First-principles data

## HgZnSe₂ [P6₃mc]
DFT (PBEsol) results
volume per atom: 25.4 A^3/atom

## luzonite-type Ga₃AlAs₄, at p = 2 GPa
DFT (PBE) results
volume per atom: 23.2 A^3/atom

## zinc-blende indium antimonide [F4̄3m]
DFT (PBE) results
volume per atom: 36.5 A^3/atom
experiment: volume = 33.98 Å³/atom (diffraction)

## RuIrO₄ [P2₁/c], (001) in-plane biaxial strain of -1.5%
DFT (PBEsol) results
volume per atom: 9.3 A^3/atom